Simulation summary

Measurements on W0.5Mo0.5Se2 (monolayer, P63/mmc) find an optical gap of 1.65 eV (monolayer, 12 K, photoluminescence).
Task: estimate the rVV10 result for neutral Se_i in ordered W0.5Mo0.5Se2 in P-6m2 (24-atom cell).
Answer: theoretical max. energy gap near E_F 0.233 eV and theoretical E_gap (HOMO-LUMO) 0.000 eV

When GeZrO4 (I41/a) is measured, the volume is 10.41 Å³/atom (diffraction).
Task: estimate the MACE-MPA-0+D3(BJ) (machine-learned potential) result for GeZrO4 in Cmmm.
Answer: average volume per atom 11.4 Å³/atom

Q: What does PBEsol give for CsRbAgSbI6 in P4mm (remark: doubtful: the cell and its end members may not have kept one structure)?
A: The ΔE_mix vs. P4/mmm Cs2AgSbI6 and P4/mmm Rb2AgSbI6 is -0.522 meV per atom.

Q: What does r²SCAN give for the (110) surface plane of ordered Hf0.5Zr0.5C in P4/mmm (4.7 Å film) (remark: doubtful)?
A: The electronic density of states near the Fermi level (within about 0.2 eV) is 0.066 states/eV per atom.

Task: estimate the LDA result for a film, in (100) orientation, of germanium telluride (GeTe) (about 12 Å thick, with Cd for the outermost Ge).
Answer: nearest-neighbor distance averaged over all atoms 2.854 Å, thickness between the outermost atoms 9.166 Å and distance from a substituent to the closest unsubstituted atom of the slab 2.846 Å

Task: estimate the HSE06@PBE result for Mg3ZnO4 in Cmmm.
Answer: theoretical max. energy gap near E_F 4.993 eV and theoretical E_gap (HOMO-LUMO) 4.993 eV

Experimentally, LiFeP (P4/nmm) has a = 3.694, c = 6.045 Å (tetragonal Cu2Sb type, powder X-ray diffraction).
Q: What does PBEsol give for LiFeP in P4/nmm?
A: The a-axis lattice constant is 3.661 Å, the c-axis length is 5.866 Å, the D_calc is 3.962 g/cm^3, the nearest-neighbor distance averaged over all atoms is 2.337 Å and the separation of the closest pair of atoms is 2.200 Å.

Q: What does PBE give for the (010) surface plane of ordered Ge0.5Si0.5O2 in Cmmm (6.1 Å film)?
A: The theoretical E_gap is 2.43 eV.

Q: What does LDA give for a neutral Al vacancy (5-fold site) in Al2O3 in R3m (35-atom cell, O-rich) (remark: doubtful: it includes the strain energy of another functional's geometry)?
A: The defect formation enthalpy ΔH_f is 3.96 eV.

Q: What does LDA give for the (100) surface plane of ordered HgSe0.8Te0.2 in I-4m2 (6.6 Å film)?
A: The IP is 5.26 eV.

Q: What does PBE give for Ni_Cu in LiOs2CuO6 in R32 (1 in 4)?
A: The a-axis lattice constant is 5.142 Å, the c-axis length is 13.53 Å, the average bond length at the dopant site (3 nearest neighbors) is 1.999 Å and the relative variation of the volume per atom is -0.509 %.

Q: What does PBEsol give for neutral B_As in boron arsenide (BAs) in I-4m2 (under -0.8% of biaxial strain in the (001) plane, 32-atom cell, B-rich) (remark: doubtful: it includes the strain energy of another functional's geometry)?
A: The defect formation enthalpy ΔH_f is 2.54 eV.

Q: What does PET-MAD-S 1.6 (machine-learned potential) give for ordered PbTe0.75Se0.25 in Pm-3m?
A: The average volume per atom is 33.8 Å³/atom.

Experiment gives In0.5Al0.5N (alloy, wurtzite, P63mc) an optical gap of 2.56 eV (film, sputtered on sapphire, degenerate n-type 10^20-10^21 cm-3, Burstein-Moss shifted).
Task: estimate the PBEsol result for ordered In0.5Al0.5N in R3m.
Answer: theoretical E_gap 0.80 eV

Task: estimate the PBEsol result for hafnium nitride (HfN) in P6_3/mmc (under +1% of biaxial strain in the (0001) plane).
Answer: electronic density of states near the Fermi level (within about 0.4 eV) 0.233 states/eV per atom

Q: What does PBEsol give for the (10-10) surface of ScInN2 in R-3m (3.8 Å film)?
A: The nearest-neighbor distance averaged over all atoms is 2.124 Å, the film thickness measured between the outermost atomic centers is 2.377 Å and the separation of the closest pair of atoms is 2.053 Å.

Q: What does PBEsol give for the (001) surface plane of rock-salt lutetium monosulfide (13.3 Å film)?
A: The electronic density of states near the Fermi level (within about 0.2 eV) is 0.377 states/eV per atom.

Measurements on bulk ZnSe (F-43m) find a band gap of 2.67 eV (300 K, direct).
Q: What does PBE+D4 give for the (110) surface plane of sphalerite zinc selenide (6.0 Å film)?
A: The theoretical E_gap is 1.99 eV.

Q: What does PBEsol give for the (010) surface of In4GaPAs4 in Imm2 (8.4 Å film)?
A: The EA is 4.13 eV.

Task: estimate the PBE result for Sc2Al2SiO8 in Cm.
Answer: average volume per atom 11.2 Å³/atom

Task: estimate the LDA result for TaW3C4 in Pm-3m.
Answer: electronic density of states near the Fermi level (within about 0.4 eV) 0.454 states/eV per atom

Q: What does RPBE give for Zn3SSe2 in P6_3mc?
A: The ΔH_f is -0.66 eV/atom.

Q: What does PBEsol give for F_O in cubic rhenium trioxide (1 in 24)?
A: The substitution energy E_sub is -0.46 eV.

Task: estimate the PBEsol result for the (110) surface plane of FeCoO2 in P4/mmm (8.5 Å film) (remark: not the ground state).
Answer: nearest-neighbor distance averaged over all atoms 2.058 Å, film thickness measured between the outermost atomic centers 6.573 Å and separation of the closest pair of atoms 2.024 Å

Task: estimate the PBEsol result for the (001) surface plane of bcc potassium (10.4 Å film) (remark: doubtful).
Answer: electronic density of states near the Fermi level (within about 0.2 eV) 1.043 states/eV per atom

Q: What does PBEsol give for orthorhombic palladium monogermanide (remark: doubtful: it includes the strain energy of another functional's geometry)?
A: The ΔH_f is -0.51 eV/atom.

Task: estimate the PBE result for the (10-10) surface of MoNbAs2 in P-3m1 (11.5 Å film).
Answer: surface formation energy 1.29 J m-2

Q: What does r2SCAN+rVV10 give for TiMoS4 in Cm?
A: The theoretical E_gap is 0.00 eV.

Task: estimate the PBEsol result for a (100) film of MgPb (about 11 Å thick (on the ordered crystal's own axes), with In for the outermost Mg).
Answer: nearest-neighbor distance averaged over all atoms 3.167 Å and thickness between the outermost atoms 8.536 Å

Task: estimate the PET-MAD-S 1.6 (machine-learned potential) result for the (100) surface plane of Ag2HgSiTe4 in I-42m (15.7 Å film).
Answer: surface formation energy 0.36 J m-2

As measured, bulk ScNiSb (F-43m) has a band gap of 0.38 eV (Arrhenius fit of resistivity).
Task: estimate the PBEsol result for the (110) surface of half-Heusler ScNiSb in F-43m (4.3 Å film).
Answer: theoretical E_gap 0.40 eV

Q: What does WC give for the (100) surface of Co2ZrSi2 in I4/mmm (7.4 Å film)?
A: The work function φ is 4.33 eV.